First-principles data

Compound, Symmetry, Case, Functional, Remark, Result, measured
scheelite-type WBaO4, I41/a, -, DFT-PBEsol, -, formation energy -2.68 eV per atom, formation enthalpy = -407.7 kcal/mol (298 K)
Ca4GeBr4, P-43m, -, PBE+D3(BJ), -, volume 34.9 Å³ per atom, -
Al2Sn2AgPd, P-6m2, -, PET-OMat-S (machine-learned potential), -, volume 21.0 Å³ per atom, -
Pb4Pd, Ccce, -0.5% uniaxial deformation along [010], DFT-PBEsol, -, lattice constant a 6.698 Å; lattice constant b 12.13 Å; lattice constant c 6.607 Å; density 11.57 g/cm³; mean distance to the nearest neighbour 2.864 Å; shortest distance from Pd to its first shell of neighbours 2.864 Å, -
Nb3AsP2, Cm, "Cm site ordering, fraction of unlike pairs = 42%", DFT-PBE, -, formation energy -0.90 eV per atom, -
TaScO4, P21/c, -, SevenNet-l3i5 (machine-learned potential), -, formation energy -3.17 eV per atom, -
SiSn, I-4m2, at 1.5 GPa, DFT-r2SCAN, -, volume 21.1 Å³ per atom, -
MnB2, P6/mmm, -, DFT-PBEsol, -, lattice constant a 2.989 Å; lattice constant c 2.893 Å; density 5.678 g/cm³; mean distance to the nearest neighbour 1.901 Å; shortest distance from Mn to its first shell of neighbours 2.252 Å; longest distance from Mn to its first shell of neighbours 2.252 Å, "a = 3.008 Å (C32), density = 5.3 g/cm³"
TiGeO4, F-43m, -, MS2, doubtful, hole mass (harmonic mean over directions) 2.323 m_e, -
bcc Fe, Im-3m, -, optB88-vdW, -, elastic constant C12 148.2 GPa; elastic constant C44 102.7 GPa; largest spin moment on one atom 2.115 μB; Poisson's ratio (Hill average) 0.305; longitudinal speed of sound in a polycrystal 6.109 km/s; transverse speed of sound in a polycrystal 3.237 km/s, "C12 = 141 GPa (α, single crystal), C44 = 116 GPa (α (ferrite), single crystal), ordered moment = 2.2 μB (for Fe, by neutron scattering), Poisson's ratio = 0.291 (treated as isotropic solid), longitudinal speed of sound = 5.85 km/s (293 K, isotropic solid), transverse speed of sound = 3224 m/s (293 K)"
CuPt-ordered Ga2PAs, -, same cell size and shape as Al2PAs, SevenNet-l3i5 (machine-learned potential), -, lowest optical phonon at the zone centre (negative if imaginary) 73.40 cm⁻¹, -
GeSi3O8, Cmmm, biaxially strained by +0.8% in the (001) plane, DFT-PBEsol, -, calculated band gap 3.77 eV, -
NiCoSi4, C2/m, -, DFT (LDA), -, lattice constant a 12.45 Å; lattice constant b 3.751 Å; lattice constant c 6.501 Å; density 5.113 g/cm³; mean distance to the nearest neighbour 2.281 Å; β of the conventional cell 100.1 °, -
Cd4SSeTe2, P3m1, +1% uniaxial strain along [0001], MACE-MPA-0 (machine-learned potential), -, volume 32.6 Å³ per atom, -
GaIn3P3As, Imm2, "Imm2 site ordering, fraction of unlike pairs = 50%", DFT-PBE, -, density 4.701 g/cm³; mean distance to the nearest neighbour 2.494 Å; lattice constant a 8.339 Å; lattice constant b 8.353 Å; lattice constant c 11.81 Å, -
BiSbTe3, -, isolated sheet, DFT-HSE06, -, calculated band gap 1.18 eV, -
MoPbBa2O6, P4/mmm, -, revPBE, -, density of states within about 0.2 eV of the Fermi level 0.358 states/eV per atom; spin polarisation near the Fermi level 59.96 %; largest spin moment on one atom 0.443 μB, -
Cd2STe, P3m1, -, HSE06+D3(BJ), -, calculated band gap 0.98 eV, -
GaInSb2, P3m1, -, DFT-r2SCAN, without LO-TO splitting, highest zone-center phonon frequency 207 cm⁻¹, -
CoRu, R-3m, -, DFT-r2SCAN, doubtful: it includes the strain energy of another functional's geometry, formation energy 0.21 eV per atom, -
PtZrSe2Te2, -, isolated sheet, DFT-PBEsol, doubtful, electron affinity 4.53 eV, -
GeS, R3m, -, optB86b-vdW, -, lowest optical phonon at the zone centre (negative if imaginary) 110.6 cm⁻¹, -
orthorhombic HfSrO3, Pnma, -, MACE-MPA-0 (machine-learned potential), -, volume 13.9 Å³ per atom, -
Ge4S3Se5, C2, -, DFT-r2SCAN, -, hole mass (harmonic mean over directions) 1.665 m_e, -